Computed values

| formula | space group | functional | bulk modulus B [GPa] | experiment |
|---|---|---|---|---|
| orthorhombic sodium alanate | Cmcm | DFT (PBEsol) | 15 | - |
| rock-salt calcium telluride | - | DFT (PBEsol) | 41 | bulk modulus 41.8 GPa (high-pressure X-ray diffraction) |
| orthorhombic SrLaPt2Ge6 (strontium lanthanum platinum germanide) | Amm2 | r2SCAN meta-GGA | 97 | - |
| tetragonal intermetallic Mg2ZrIn | P4/mmm | DFT (PBEsol) | 59 | - |